Calculated properties

Q: What does PBE give for Hf₃Ti₂NbN₆ (Amm2) (+1.12% shear strain between [001] and [010])?
A: The mean distance to the nearest neighbour is 2.191 Å, the shortest distance from N to its first shell of neighbours is 2.174 Å and the longest distance from N to its first shell of neighbours is 2.263 Å.

Q: What does LDA give for TiNiGa (P-62m)?
A: The lattice constant a is 6.637 Å, the lattice constant c is 3.076 Å, the density is 7.483 g/cm³ and the mean distance to the nearest neighbour is 2.449 Å.
In the lab, it shows a = 6.798, c = 3.167 Å (diffraction).